Calculated properties

Task: estimate the GGA-PBEsol result for the (100) surface of PdSe2 in Pa-3 (6.3 Å film).
Answer: average DOS within approximately ±0.2 eV of the Fermi level 0.249 states/eV per atom

Q: What does LDA give for the (001) surface of C49-TiSi2 (slab thickness = 8.9 Å)?
A: The average DOS within approximately ±0.2 eV of the Fermi level is 0.368 states/eV per atom.

Q: What does GGA-PBE give for hexagonal GeSb2Te4 in R-3m (remark: doubtful)?
A: The average DOS within approximately ±0.2 eV of the Fermi level is 0.315 states/eV per atom.

Task: estimate the GGA-PBEsol result for a (111) surface slab of NiSi2 (slab thickness of about 9 Å).
Answer: average DOS within approximately ±0.2 eV of the Fermi level 0.339 states/eV per atom

Q: What does GGA-PBEsol give for AgAuPdSn in Pmn21?
A: The average DOS within approximately ±0.2 eV of the Fermi level is 0.411 states/eV per atom.

Q: What does r2SCAN+SOC give for the (101) surface of RhPt in P4/mmm (slab thickness = 11.3 Å)?
A: The average DOS within approximately ±0.2 eV of the Fermi level is 1.690 states/eV per atom.

Task: estimate the rev-vdW-DF2 result for the (111) surface of L12 ScPt3 in Pm-3m (slab thickness = 9.2 Å).
Answer: average DOS within approximately ±0.2 eV of the Fermi level 0.975 states/eV per atom

Q: What does revPBE give for LiZn in Pm-3m?
A: The average DOS within approximately ±0.2 eV of the Fermi level is 0.303 states/eV per atom and the average band velocity magnitude at EF is 10.54 10⁵ m/s.

Q: What does GGA-PBE give for the (10-10) surface of 211 MAX phase V2AlC (slab thickness = 12.6 Å)?
A: The average DOS within approximately ±0.2 eV of the Fermi level is 0.762 states/eV per atom.

Task: estimate the r²SCAN result for the (001) surface of TaAg in P4/nmm (slab thickness = 18.1 Å).
Answer: average DOS within approximately ±0.2 eV of the Fermi level 0.949 states/eV per atom

Task: estimate the r2SCAN+rVV10 result for a 2D form of CuSe in Pmmn (3-layer-thick film).
Answer: average DOS within approximately ±0.2 eV of the Fermi level 0.411 states/eV per atom

Q: What does r²SCAN give for the (11-20) surface of ordered Ga0.25Al0.75As in P-3m1 (slab thickness = 3.7 Å)?
A: The average DOS within approximately ±0.2 eV of the Fermi level is 0.308 states/eV per atom.

In the lab, CrN (Fm-3m) shows an ordered moment of 2.4 μB (for Cr, in the orthorhombic phase below the Néel point, by neutron diffraction).
Task: estimate the GGA-PBEsol result for rock-salt CrN in Fm-3m (remark: not the ground state).
Answer: average DOS within approximately ±0.2 eV of the Fermi level 1.162 states/eV per atom, average band velocity magnitude at EF 2.500 10⁵ m/s, spin polarization P close to the Fermi level 55.77 % and largest single-site spin moment (m_max) 1.834 μ_B

Task: estimate the r2SCAN+rVV10 result for YbSi in Cmcm.
Answer: average DOS within approximately ±0.2 eV of the Fermi level 0.329 states/eV per atom and average band velocity magnitude at EF 3.853 10⁵ m/s

Task: estimate the PBE+D2 result for the (110) surface of Heusler LiAg2Sn in Fm-3m (slab thickness = 6.9 Å).
Answer: average DOS within approximately ±0.2 eV of the Fermi level 0.396 states/eV per atom

Task: estimate the GGA-PBEsol result for the (11-20) surface of ordered Sn1.5Ge0.5C in P3m1 (slab thickness = 5.7 Å).
Answer: average DOS within approximately ±0.2 eV of the Fermi level 0.338 states/eV per atom

Task: estimate the SCAN result for WGeSi in I4mm.
Answer: average DOS within approximately ±0.2 eV of the Fermi level 0.089 states/eV per atom

Q: What does r²SCAN give for LaNiSi in I41md?
A: The average DOS within approximately ±0.2 eV of the Fermi level is 0.743 states/eV per atom.

Q: What does LDA give for the (11-20) surface of 2H-Ag (slab thickness = 7.3 Å) (remark: doubtful)?
A: The average DOS within approximately ±0.2 eV of the Fermi level is 0.252 states/eV per atom.

Task: estimate the GGA-PBE result for the (10-10) surface of CdAl in R-3m (4.3 Å film) (remark: doubtful).
Answer: average DOS within approximately ±0.2 eV of the Fermi level 0.451 states/eV per atom

Task: estimate the rev-vdW-DF2 result for the (001) surface of TaNb2CN2 in Immm (slab thickness = 14.2 Å) (remark: doubtful).
Answer: average DOS within approximately ±0.2 eV of the Fermi level 0.439 states/eV per atom

Q: What does GGA-PBEsol give for IrCo2 in Immm (remark: doubtful)?
A: The average DOS within approximately ±0.2 eV of the Fermi level is 1.443 states/eV per atom and the average band velocity magnitude at EF is 2.813 10⁵ m/s.

Q: What does GGA-PBE give for the (100) surface of B11 TiAg in P4/nmm (8.7 Å film)?
A: The average DOS within approximately ±0.2 eV of the Fermi level is 0.907 states/eV per atom.

Q: What does GGA-PBEsol give for the (110) surface of Hf2ReZn in Fm-3m (slab thickness = 4.6 Å)?
A: The average DOS within approximately ±0.2 eV of the Fermi level is 1.011 states/eV per atom.

Task: estimate the GGA-PBEsol result for the (110) surface of B1 LaSe (slab thickness = 10.6 Å).
Answer: average DOS within approximately ±0.2 eV of the Fermi level 0.732 states/eV per atom

Task: estimate the LDA result for a (11-20) surface slab of BaSi2 (thickness ~10 Å, Sr replacing the outermost Ba atoms).
Answer: average DOS within approximately ±0.2 eV of the Fermi level 0.344 states/eV per atom

Q: What does GGA-PBE give for the (001) surface of Cu2Sb-type MnAlGe in P4/nmm (slab thickness = 5.8 Å) (remark: doubtful)?
A: The average DOS within approximately ±0.2 eV of the Fermi level is 0.445 states/eV per atom and the spin polarization P close to the Fermi level is 28.70 %.

Q: What does GGA-PBE give for the (11-20) surface of CdSnP2 in R3m (6.3 Å film) (remark: doubtful)?
A: The average DOS within approximately ±0.2 eV of the Fermi level is 0.177 states/eV per atom.

Q: What does revPBE give for a (110) surface slab of Rh (slab thickness of about 13 Å)?
A: The average DOS within approximately ±0.2 eV of the Fermi level is 1.488 states/eV per atom.

Q: What does LDA give for In2AsBi in P4mm?
A: The average DOS within approximately ±0.2 eV of the Fermi level is 0.275 states/eV per atom and the average band velocity magnitude at EF is 5.400 10⁵ m/s.

Q: What does GGA-PBE give for HfPtSi2 in Pmc21?
A: The average DOS within approximately ±0.2 eV of the Fermi level is 0.469 states/eV per atom.

Task: estimate the WC result for a (100) surface slab of ordered Zr0.5Ti0.5Si (≈8-Å-thick layer, indices in the ordered crystal's lattice basis).
Answer: average DOS within approximately ±0.2 eV of the Fermi level 0.579 states/eV per atom